Q: What does MACE-MPA-0 (machine-learned potential) give for CaF2 (calcium fluoride) [Fm-3m, #225] (uniaxial [001] strain of -1%)?
A: The volume is 14 Å³ per atom.
As measured, unstrained CaF2 (Fm-3m) has a volume of 13.58 Å³/atom (diffraction).

Q: What does PET-OMAD-S (machine-learned potential) give for ordered PbGe0.5Si2.5 [Cm, #8] (uniaxial [010] strain of -3%)?
A: The volume is 24 Å³ per atom.

Q: What does rev-vdW-DF2 give for 2H-CuAlO2 [P63/mmc]?
A: The volume is 10 Å³ per atom.
Experimentally, it has a volume of 9.99 Å³/atom (diffraction).

Task: estimate the PBE result for intermetallic MnRu6Al [P4/mmm, #123].
Answer: volume 14 Å³ per atom